Simulation summary

C$_{10}$H$_{12}$Br$_2$CuN$_4$O$_2$ (P-1), pressure: 4 GPa / r2SCAN+D3(BJ) / largest single-site spin moment (m$_{max}$) 0.551 μ_B
wolframite-type nickel molybdate, uniaxially strained by +0.8% along [010] / DFT-HSE06 / largest single-site spin moment (m$_{max}$) 1.733 μ_B / elastic strain energy 0.302 meV per atom / uniaxial normal stress (compression negative) 1.315 GPa; vs observed: unstrained NiMoO4 (C2/m): ordered moment 1.62 μB (for Ni, 1.5 K, neutron powder diffraction)
VPtS4 (Cm), spins up-up-down / DFT (LDA) / largest single-site spin moment (m$_{max}$) 0.276 μ_B / energy relative to the ferromagnetically initialized solution 7.655 meV per V atom
InMoMg$_2$O$_6$ (R3), (0001) in-plane biaxial strain of +2%, no out-of-plane cell relaxation / DFT-r2SCAN / largest single-site spin moment (m$_{max}$) 0.857 μ_B / elastic strain energy 10.35 meV per atom / direction-averaged in-plane stress σ$_{ip}$ (positive for tension) 7.593 GPa
C6H8Cl6Cu2N4 (P-1), -2.4% biaxial strain in the (001) plane, other dimensions held / r2SCAN+D3(BJ) (remark: not the ground state) / largest single-site spin moment (m$_{max}$) 0.578 μ_B / elastic strain energy 3.471 meV per atom / direction-averaged in-plane stress σ$_{ip}$ (positive for tension) -1.933 GPa
CuGeF4 (C2/c), at 9 GPa / DFT-PBEsol / largest single-site spin moment (m$_{max}$) 0.556 μ_B
VS3 (P-1), +4.5% shear strain between [100] and [010] / r2SCAN+D3(BJ) / largest single-site spin moment (m$_{max}$) 1.136 μ_B / elastic strain energy 3.635 meV per atom / shear stress component 1.470 GPa
FeCs$_3$Se$_4$ (I4/mmm) / LAK (remark: not the ground state) / largest single-site spin moment (m$_{max}$) 3.278 μ_B
AuRuF$_6$ (R-3m) / HISS / largest single-site spin moment (m$_{max}$) 1.995 μ_B
ZnRhCa$_2$O$_6$ (C2/m) / DFT-r2SCAN / largest single-site spin moment (m$_{max}$) 1.483 μ_B / median optical transition energy 1.179 eV
V$_2$MnBaK$_2$O$_8$ (P-3m1), -2% (11-20) biaxial strain / mBJ / largest single-site spin moment (m$_{max}$) 4.439 μ_B
MnGeO$_4$ (C2/m) / MS0 / largest single-site spin moment (m$_{max}$) 2.784 μ_B